DFT results

1. SnSiGe2 [P-4m2], Ga substituting for Sn, 1 in 8: DFT (LDA) (remark: doubtful) substitution energy E_sub -0.24 eV
2. dinickel boride [I4/mcm], (100)-oriented surface, 9.9 Å slab: DFT-PBE mean distance to the closest neighbouring atom 2.043 Å, film thickness measured between the outermost atomic centers 8.960 Å, shortest interatomic distance 1.955 Å
3. silicon, (111)-oriented surface, d_slab = 9.5 Å, hydrogen termination: TPSS ionisation energy 4.91 eV
4. AlB2N3 [Cm], (010) surface, 5.3 Å film: DFT (LDA) electron affinity 2.86 eV
5. Al3AsGa2Sb4 [Cm], neutral Sb vacancy (V_Sb) (site 2 of 4), 30-atom host supercell, chemical potentials taken from the elemental phases: DFT-r2SCAN (remark: doubtful: it includes the strain energy of another functional's geometry) formation energy 3.34 eV
6. β-Si3N4 [P63/m], C substituting for N (site 2 of 2), 1 in 16: DFT (LDA) (remark: doubtful: it includes the strain energy of another functional's geometry) substitution energy E_sub 4.68 eV
7. NaLi5MnCl8 [Immm]: RPBE (remark: doubtful: it includes the strain energy of another functional's geometry) ΔE_mix vs. Fm-3m Na6MnCl8 and Fm-3m Li6MnCl8 9.863 meV/atom
8. H4Li4Rh [I4/m], (001)-oriented surface, 6.1 Å slab: DFT (LDA) vacuum work function 3.04 eV
9. GeSi [Iba2], (100)-oriented surface, d_slab = 10.2 Å, hydrogen termination: DFT-r2SCAN electron affinity 3.87 eV
10. 3R-tungsten disulfide, nanosheet, thickness 1 layer: DFT-HSE06 calculated VBM–CBM gap 2.43 eV; vs observed: WS2 (R3m): optical gap 1.95 eV (film, 1 layer, 295 K, micro-photoluminescence peak)
11. GeO6SnZn2 [R3]: DFT-PBE lattice parameter a 5.222 Å, length of lattice vector c 13.77 Å
12. CGe4Si3Sn2 [Imm2], (010)-oriented surface, 7.9 Å slab: DFT-PBEsol vacuum work function 4.73 eV
13. InGaAl5PAs6 [Cm]: DFT-PBE crystallographic density Dx 3.967 g/cm^3, mean distance to the closest neighbouring atom 2.469 Å, lattice parameter a 13.51 Å, b 4.075 Å, length of lattice vector c 12.23 Å, angle between the a and c axes of the conventional cell 95.79 degrees
14. Al2AsP [P-4m2], neutral Al on the As site (Al_As), 32-atom host supercell, chemical potentials taken from the elemental phases: PET-OMat-S (machine-learned potential) formation energy 3.63 eV
15. InN2Sc [P3m1]: PET-OMAD-S (machine-learned potential) second-order elastic constant C44 43.89 GPa
16. LuOBiS2 [P4/nmm], sheet, 2 layers: r2SCAN+D3(BJ) cleavage energy 0.59 J m⁻²
17. rutile titanium dioxide [P42/mnm], (110)-oriented surface, 13.0 Å slab: SevenNet-l3i5 (machine-learned potential) surface energy γ 0.35 J m⁻²; vs observed: TiO2 (rutile, P42/mnm): mean surface energy 2.2 J/m² (surface enthalpy)
18. BiGaSe8Ta2 [P2]: DFT-PBE (remark: doubtful: it includes the strain energy of another functional's geometry) formation energy per atom -0.54 eV atom⁻¹
19. La6LuO12Y [R-3]: MACE-MPA-0 (machine-learned potential) incompressibility 110 GPa
20. orthorhombic-I hafnium oxide [Pbca]: HSE06@PBE calculated lowest direct band-gap energy E_dir 5.884 eV; vs observed: HfO2 (monoclinic, P21/c): smallest direct gap 5.61 eV (powder, 300 K, diffuse reflectance)
21. wurtzite aluminum phosphide, (11-20)-oriented surface, 5.8 Å slab: DFT (LDA) electron affinity 4.73 eV
22. Cd2Th, film, in (11-20) orientation,, around 8 angstroms thick, outermost thorium swapped out for lanthanum: DFT-r2SCAN (remark: doubtful) electronic density of states near the Fermi level (within about 0.2 eV) 0.837 states/eV per atom
23. cubic barium zirconate, neutral O vacancy (V_O), 40-atom host supercell, chemical potentials taken from the elemental phases: DFT-PBE (remark: doubtful) formation energy 6.44 eV
24. AlN [Fm-3m], (110) surface, 5.7 Å film: PBE+D3(BJ) ionisation energy 4.55 eV; vs observed: AlN (P63mc): ionisation energy 9.5 eV (air-exposed epitaxial film, unchanged after sputter and anneal, synchrotron ARUPS)
25. Ru2NiCu [R-3m], (11-20) surface, 7.8 Å film: PET-OMat-S (machine-learned potential) surface energy γ 2.26 J m⁻²
26. silver thiophosphate [Pmn21], (100)-oriented surface, 3.8 Å slab: PBE0@PBE electron affinity 2.93 eV
27. AlAs2Ga2Sb [P3m1], (11-20)-oriented surface, 6.2 Å slab: DFT-HSE06 calculated VBM–CBM gap 0.81 eV
28. aluminum arsenide, film, in (110) orientation,, around 10 angstroms thick, outermost arsenic swapped out for antimony: AM05 calculated lowest direct band-gap energy E_dir 1.048 eV
29. Mg5S2Se3TeZn [Pm]: DFT (LDA) (remark: doubtful: it includes the strain energy of another functional's geometry) formation energy per atom -1.08 eV atom⁻¹
30. AlPbZr4 [P-6m2]: DFT-PBE electronic density of states near the Fermi level (within about 0.2 eV) 0.822 states/eV per atom
31. AlGaN2 [P3m1], (11-20)-oriented surface, 9.5 Å slab: r2SCAN+D3(BJ) (remark: doubtful: it includes the strain energy of another functional's geometry) surface energy γ 2.44 J m⁻²
32. C3N3Nb3Ta2W [P31m]: DFT-r2SCAN lattice parameter a 5.198 Å, length of lattice vector c 5.513 Å, crystallographic density Dx 11.62 g/cm^3, mean distance to the closest neighbouring atom 2.190 Å, average distance between Nb and its 6 nearest neighbours 2.227 Å